Benchmark for MnSb2O4 (P42/mbc)

Highest zone-center phonon (calculated without LO-TO splitting). Calculations give 722 cm⁻¹ with r²SCAN+U. Experiment gives 670 cm⁻¹ (Raman).

Lattice constant a. Calculations give 8.875 Å with PBE+U. Experiment gives 8.714 Å (schafarzikite type), 8.703 Å (PbPb2O4 type), 8.685 Å (Pb3O4 type) and 8.702 Å (Pb3O4 type).